According to PBEsol, CHfNTi (R3m) (strained +2.25% in shear between [1-100] and [0001]) has a mean distance to the nearest neighbour of 2.162 Å, a shortest distance from Ti to its first shell of neighbours of 2.141 Å and a longest distance from Ti to its first shell of neighbours of 2.209 Å.
According to PBE+U, Bi2Mn2O7 (C2/m) has a largest spin moment on one atom of 4.420 μB.
At the PBEsol level, Co3Cu3Sn2 (Pmm2) shows a longest distance from Cu to its first shell of neighbours of 2.878 Å.
According to rev-vdW-DF2, PdPtSi2 (Pmc2_1) (+2% strain applied along the [001] axis) has a density of states within about 0.2 eV of the Fermi level of 0.254 states/eV per atom, an energy relative to the unstrained cell of 3.379 meV/atom and a uniaxial stress, positive in tension of 3.370 GPa.
At the PBEsol level, GaAl2As3 (I-4m2) shows a mean electron mass of 0.09 electron masses.
According to WC, CoIr2NiAl4 (I4mm) has a density of states within about 0.2 eV of the Fermi level of 0.376 states/eV per atom.
According to SevenNet-l3i5 (machine-learned potential), S3TeTi2 (R-3m) has an energy of formation of -1.13 eV per atom.
At the LDA level, CrHf2N3 (C2/m) (ordered, space group Immm) shows a density of states within about 0.4 eV of the Fermi level of 0.337 states/eV per atom, a spin polarisation near the Fermi level of -13.97 % and a largest spin moment on one atom of 2.137 μB.
According to PBEsol, hafnium diselenide (P2_1/c) has a bulk modulus of 58 GPa.
According to PBEsol, Al3Cu2 (P-3m1) has a volume of 14.5 Å³ per atom.
At the r²SCAN+D3(BJ) level, Mo2S7SeW2 (P3m1) (pressure: 1.5 GPa) shows a change in volume of -2.800 %.
At the PBE0 level, Al2SbBi (P-4m2) shows a computed smallest direct gap of 2.095 eV.
According to LDA, calcite-type gallium borate (-1% strain applied along the [1-100] axis) has a mean electron mass of 0.63 electron masses.
At the PBEsol level, Pd2Pt (Cmcm) shows a volume of 14.7 Å³ per atom.
According to PBEsol, B11 AgZr has a volume of 19.4 Å³ per atom. In the lab, it shows a volume of 19.85 Å³/atom (diffraction).
According to RPBE, rock-salt zirconium nitride (+2% isotropic strain within the (001) plane) has a density of states within about 0.2 eV of the Fermi level of 0.355 states/eV per atom, a mean Fermi velocity of 9.526 10⁵ m/s, an energy relative to the unstrained cell of 16.14 meV/atom and a mean in-plane stress, positive in tension of 9.995 GPa.
According to r²SCAN, InS2Sb (P-6m2) (remark: doubtful: it includes the strain energy of another functional's geometry) has an energy of formation of -0.06 eV per atom.
At the WC level, BrFRb2 (P4/mbm) (-0.5% strain applied along the [100] axis) shows an energy relative to the unstrained cell of 0.064 meV/atom and a uniaxial stress, positive in tension of -0.148 GPa.
At the r²SCAN level, Fe3Mn4Pt (I4/mmm) (remark: doubtful: it includes the strain energy of another functional's geometry) shows an energy of formation of 0.52 eV per atom.
At the WC level, wurtzite silicon carbide (-1.5% [0001] uniaxial strain, lateral dimensions fixed) shows a lowest optical phonon at the zone centre (negative if imaginary) of 253.1 cm⁻¹.
According to PBE, CrO6W (P4/mmm) has a computed band gap of 0.00 eV.
According to vdW-DF, C3GeTa4 (P-43m) has a volume of 16.9 Å³ per atom.
According to PBEsol, antifluorite sodium selenide (+1% isotropic strain within the (110) plane) has a mean electron mass of 0.23 electron masses.
At the PBE level, rutile titanium dioxide (P4_2/mnm) (+3% isotropic strain within the (100) plane) shows an energy relative to the unstrained cell of 19.17 meV/atom and a mean in-plane stress, positive in tension of 9.629 GPa.
At the MACE-MPA-0 (machine-learned potential) level, AgCoAl (I4mm) (+1.5% biaxial strain in the (001) plane) shows a volume of 14.2 Å³ per atom.
According to PET-OMAD-S (machine-learned potential), MgSSeZn (P3m1) has a volume of 22.5 Å³ per atom.
According to PBE+U, FeO4Rb6 (P6_3mc) has a lattice constant a of 9.888 Å and a lattice constant c of 6.760 Å.
According to PBEsol, CF5Y3 (P-62m) has a lattice constant a of 6.503 Å, a lattice constant c of 3.488 Å, a density of 4.857 g/cm³ and a mean distance to the nearest neighbour of 2.258 Å.
At the PET-MAD-S 1.6 (machine-learned potential) level, CdGe2MgO6 (R3) shows a shear modulus (Hill average) of 81.00 GPa, a Young's modulus (Hill average) of 210.3 GPa, an elastic constant C11 of 354.5 GPa, an elastic constant C12 of 150.6 GPa, an elastic constant C13 of 84.74 GPa and an elastic constant C33 of 253.6 GPa.
At the vdW-DF level, O5SnW (Amm2) (remark: doubtful: the gap is so narrow that the bands may be inverted) shows a mean electron mass of 0.27 electron masses.
According to MACE-MPA-0 (machine-learned potential), LaIr3Ge2 (P6/mmm) (+1.5% uniaxial strain along [1-100]) has a volume of 18.1 Å³ per atom.
According to r²SCAN, Ge3Mo2Si5V2 (Amm2) has a density of 6.605 g/cm³, a mean distance to the nearest neighbour of 2.582 Å, a lattice constant a of 9.088 Å, a lattice constant b of 4.550 Å, a lattice constant c of 7.929 Å and a mean distance from the V site to its 10 nearest neighbours of 2.622 Å.